Compound, Space group, Method, Remark, Result, lab value
Bi₂CaO₈Ru, "P2/m, monoclinic", DFT-HSE06, -, computed smallest valence-to-conduction band separation at the same k-point 0.20 eV, -
Ca5Mn8O13, R3m, DFT-HSE06, -, computed smallest valence-to-conduction band separation at the same k-point 3.12 eV, -
GeLi₂O₂S₂Yb, "C2, monoclinic", DFT-HSE06, -, computed smallest valence-to-conduction band separation at the same k-point 2.36 eV; computed SOC-corrected band gap 1.72 eV; computed spin-orbit-corrected direct band-gap energy 1.76 eV, -
Bi2FeF8, C2/m, r²SCAN+U, -, computed smallest valence-to-conduction band separation at the same k-point 2.68 eV; computed SOC-corrected band gap 2.03 eV, -
CoSc7I12, R-3, DFT-HSE06, -, computed smallest valence-to-conduction band separation at the same k-point 0.80 eV; computed SOC-corrected band gap 0.75 eV; computed spin-orbit-corrected direct band-gap energy 0.80 eV, -
C₁₄H₁₁ErN₂O₁₁, "P-1, triclinic", r²SCAN+rVV10, 4f levels left out, computed smallest valence-to-conduction band separation at the same k-point 3.02 eV, -
As₂Mg₄PRb, "P4/mmm, tetragonal", DFT-HSE06, -, computed smallest valence-to-conduction band separation at the same k-point 1.95 eV; computed SOC-corrected band gap 1.82 eV, -
Al₂Ca₇Mn₆O₂₀Sr, "P1, triclinic", r²SCAN+U, -, computed smallest valence-to-conduction band separation at the same k-point 0.88 eV, -
Tl2Cu(CO3)2, P21/c, DFT-HSE06, -, computed smallest valence-to-conduction band separation at the same k-point 3.26 eV; computed SOC-corrected band gap 3.25 eV, -
C₁₇H₁₁LaO₁₁, "P-1, triclinic", DFT-HSE06, -, computed smallest valence-to-conduction band separation at the same k-point 4.10 eV; computed SOC-corrected band gap 4.08 eV, -
CoI₁₀Y₆, "P-1, triclinic", DFT-HSE06, -, computed smallest valence-to-conduction band separation at the same k-point 0.74 eV; computed SOC-corrected band gap 0.68 eV, -
NaO₆PuRa₂, "Fm-3m, cubic", DFT-HSE06, -, computed smallest valence-to-conduction band separation at the same k-point 3.44 eV, -
Br₆CaIn₂Sn, "R3, rhombohedral", r²SCAN+rVV10, -, computed smallest valence-to-conduction band separation at the same k-point 2.98 eV; computed SOC-corrected band gap 2.93 eV, -
Ag₃CrFO₄, "P-43m, cubic", DFT-HSE06, -, computed smallest valence-to-conduction band separation at the same k-point 2.79 eV; computed SOC-corrected band gap 2.45 eV, -
HNbSe₂, "R3m, rhombohedral", DFT-HSE06, -, computed smallest valence-to-conduction band separation at the same k-point 2.51 eV; computed SOC-corrected band gap 1.93 eV, -
AuGaSe₂, "C2, monoclinic", r²SCAN+rVV10, -, computed smallest valence-to-conduction band separation at the same k-point 1.48 eV; computed SOC-corrected band gap 1.27 eV, -
orthorhombic BIBO, -, GW (G₀W₀@r²SCAN), -, computed smallest valence-to-conduction band separation at the same k-point 6.17 eV; quasiparticle weight at the valence band maximum 0.79; quasiparticle residue at the bottom of the conduction band 0.84; computed SOC-corrected band gap 5.02 eV; computed spin-orbit-corrected direct band-gap energy 5.10 eV, BiB3O6 (C2): band gap = 4.55 eV (single crystal)
C₆H₁₆Cl₄N₂Pb, "P2₁/c, monoclinic", DFT-HSE06, -, computed smallest valence-to-conduction band separation at the same k-point 3.87 eV; computed SOC-corrected band gap 3.07 eV; computed spin-orbit-corrected direct band-gap energy 3.07 eV, -
AuITe, "P2₁/c, monoclinic", DFT-HSE06, -, computed smallest valence-to-conduction band separation at the same k-point 1.45 eV; computed SOC-corrected band gap 1.15 eV; computed spin-orbit-corrected direct band-gap energy 1.30 eV, "optical gap = 0.9 eV (approximate value, spectral reflectance)"
PdSrTe, "P6₃/mmc, hexagonal", r²SCAN+rVV10, -, computed smallest valence-to-conduction band separation at the same k-point 0.11 eV; computed SOC-corrected band gap 0.00 eV, -
AlO₈TiW₂, "P-1, triclinic", DFT-HSE06, -, computed smallest valence-to-conduction band separation at the same k-point 1.35 eV, -
C₈H₃B₂Br₄MnO₃, "P-1, triclinic", DFT-HSE06, -, computed smallest valence-to-conduction band separation at the same k-point 3.92 eV; computed SOC-corrected band gap 3.88 eV, -
Br₂FPm, "R3m, rhombohedral", DFT-HSE06, 4f levels left out, computed smallest valence-to-conduction band separation at the same k-point 4.94 eV, -
Cl₈Ga₂LiTl, "R-3, rhombohedral", r²SCAN+rVV10, -, computed smallest valence-to-conduction band separation at the same k-point 5.34 eV; computed SOC-corrected band gap 5.03 eV, -